First-principles data

Within SOGGA, ordered In₀.₄Ga₀.₆P₀.₈Sb₀.₂ (R3m) ((0001) plane strained biaxially by -0.8%) is found to have a mean atomic volume of 23 Å³/atom. Within hybrid DFT (HSE06), BaCa₄Mg (P4/mmm) (remark: doubtful: it relaxed to a cell whose proportions differ from the given one's by over 8%) is found to have an average DOS within approximately ±0.2 eV of the Fermi level of 0.796 states/eV per atom. Within vdW-DF3-opt1, P₂Se₃ (diphosphorus triselenide) (P2₁/m) (remark: doubtful: it includes the strain energy of another functional's geometry) is found to have an E_form of 0.0 eV/atom. Within AM05, K₂AuBi (Cmcm) is found to have an E_form of -0.4 eV/atom. Within r2SCAN+D3(BJ)-ATM, MgZrTiO₅ (Cmc2₁) (remark: doubtful) is found to have a direction-averaged hole mass mh (harmonic mean) of 1.190 m₀. AgSn₂ (Fm3̄m) was studied in DFT-PBEsol, where its wavenumber of the lowest-lying optical phonon at the Brillouin zone centre (negative if imaginary) equals 95.61 cm^-1. Within MACE-MPA-0 (machine-learned potential), HfAu (P4/nmm) (cell parameters taken from TaAu) is found to have a wavenumber of the lowest-lying optical phonon at the Brillouin zone centre (negative if imaginary) of 61.40 cm^-1. Within rVV10, MgSnS2 (P63mc) (remark: without LO-TO splitting) is found to have a highest-frequency Γ mode without LO–TO splitting of 365 cm^-1. Cu (copper) (ε_[001] = -1%, uniaxial) was studied in DFT-PBEsol, where its mean atomic volume equals 11 Å³/atom. In the lab, unstrained Cu (Fm-3m) shows a volume of 11.58 Å³/atom (diffraction). Within DFT (LDA), Hf2CuGa (Amm2) is found to have an average DOS within approximately ±0.2 eV of the Fermi level of 0.943 states/eV per atom and a mean Fermi speed of 3.223 10⁵ m/s. ordered Mg₀.₅Hg₁.₅IrCu₃ (R3m) was studied in DFT-PBEsol, where its mean atomic volume equals 15 Å³/atom. Within DFT (LDA), V₆Mo (R3̄) ((0001) plane strained biaxially by -1.5%) is found to have an average DOS within approximately ±0.2 eV of the Fermi level of 1.469 states/eV per atom. Within DFT (LDA), Rb₃AuBr₂ (Immm) is found to have a calculated energy band gap of 3.1 eV. Within hybrid DFT (HSE06), Ca₃Al₂As₄ (C2/c) ((010) plane strained biaxially by +2.4%) (remark: without LO-TO splitting) is found to have a highest-frequency Γ mode without LO–TO splitting of 360 cm^-1. Rb₃PSe₄ (I4̄3m) (cell parameters taken from Rb₃SbSe₄) was studied in DFT-PBEsol, where its calculated Eg (direct) equals 1.854 eV. TiIrSi (P6̄2m) was studied in r2SCAN+rVV10, where its E_form equals -1.0 eV/atom.